Calculated properties

Compound; Space group; System; Functional; Remark; Result; expt.
Ti₂Ag₃Al₃; Pmmm; -; mBEEF; -; average DOS within approximately ±0.2 eV of the Fermi level 0.721 states/eV per atom; -
NaB₆C; Amm2; +3% biaxial strain in the (001) plane; HSE06 hybrid DFT; -; "computed direct band gap 2.437 eV; hole eff. mass (directional harmonic avg.) 0.418 m0; strain energy per atom 19.87 meV/atom; mean in-plane stress (negative in compression) 12.78 GPa"; -
Sc₂InS; P6₃/mmc; -; PET-OMat-S (machine-learned potential); without LO-TO splitting; highest-frequency Γ mode without LO–TO splitting 342 1/cm; -
CuCrO₂; P6₃/mmc; +0.75% biaxial strain in the (0001) plane; TM; -; maximum local spin moment 2.824 Bohr magnetons; CuCrO2 (R-3m): ordered moment 2.8 μB (for Cr, give or take 0.2, the largest moment of an elliptical helix, at 5 K, by neutron diffraction, on a single crystal)
ZrPd5Ag2; I4/mmm; -; MACE-MPA-0 (machine-learned potential); -; lowest optical phonon frequency at Γ (imaginary shown as negative) 86.64 1/cm; -
LuMoO4; I41/amd; -; r2SCAN meta-GGA; doubtful: it includes the strain energy of another functional's geometry; ΔEf -2.78 eV/atom; -
Sc2CoGaGe; C2/m; -3% uniaxial strain along [100]; r2SCAN meta-GGA; -; "a-axis lattice constant 9.514 Å; unit-cell parameter b 4.027 Å; unit-cell parameter c 9.728 Å; mass per unit volume 5.743 g/cm³; nearest-neighbor distance averaged over all atoms 2.504 Å; shortest bond length from Co to its first coordination sphere 2.351 Å"; -
SrGeH₆; R3̄m; -; SOGGA; -; lowest optical phonon frequency at Γ (imaginary shown as negative) -238.2 1/cm; -
La4CoAg2; C2/m; -; DFT (PBEsol); without LO-TO splitting; highest-frequency Γ mode without LO–TO splitting 138 1/cm; -
Ge2Sn3ZnO6; P4mm; at 2 GPa; r2SCAN+rVV10; -; cell volume per atom 14.9 Å³/atom; -
Mg₂ScAl; I4/mmm; -; r2SCAN meta-GGA; -; computed Eg 0.00 eV; -
Sb₂S₃; R3̄c; -; MACE-MPA-0 (machine-learned potential); -; cell volume per atom 28.5 Å³/atom; Sb2S3 (Pnma): volume 24.16 Å³/atom (diffraction)
Ti₅Mo₄; P3̄m1; +2.4% biaxial strain in the (10-10) plane; EAM (force field); -; "strain energy per atom 16.10 meV/atom; mean in-plane stress (negative in compression) 6.284 GPa"; -
In₄GaN₄Bi; R3m; -; r2SCAN meta-GGA; -; cell volume per atom 18.9 Å³/atom; -
Ga₆PAs₅; C2; -; HSE06 hybrid DFT; -; "computed direct band gap 1.496 eV; hole eff. mass (directional harmonic avg.) 0.149 m0"; -
BaIrSn; P4/nmm; -; HSE06 hybrid DFT; -; computed Eg 0.00 eV; -
TiPt₂Al; P4/mmm; -3% biaxial strain in the (001) plane; vdW-DF3-opt2; -; cell volume per atom 14.5 Å³/atom; -
TaN; P6₃/mmc; at 1.5 GPa; WC; -; "average DOS within approximately ±0.2 eV of the Fermi level 0.258 states/eV per atom; Fermi velocity averaged over the Fermi surface 4.845 10⁵ m/s"; -
WTeO₆; P4/mmm; -; PET-OMAD-S (machine-learned potential); -; incompressibility 167 GPa; -
AgScInAl; Pmmm; +0.75% uniaxial strain along [010]; SCAN+rVV10; -; "average DOS within approximately ±0.2 eV of the Fermi level 0.484 states/eV per atom; Fermi velocity averaged over the Fermi surface 6.618 10⁵ m/s; strain energy per atom 0.271 meV/atom; uniaxial normal stress (compression negative) 0.940 GPa"; -
MnPtCoGe; F4̄3m; -; DFT-LDA; -; computed Eg 0.00 eV; -
TaP₂; P6/mmm; -; HSE06 hybrid DFT; -; computed Eg 0.00 eV; -
Fe4Pd4Ni; I4/mmm; -; optB86b-vdW; -; "average DOS within approximately ±0.2 eV of the Fermi level 0.986 states/eV per atom; spin polarisation in the vicinity of the Fermi level -68.85 %; maximum local spin moment 2.811 Bohr magnetons"; -
C₂Cl₄N₃P; Cmcm; -0.5% biaxial strain in the (001) plane; PET-MAD-S 1.6+D3(BJ) (machine-learned potential); -; cell volume per atom 19.1 Å³/atom; -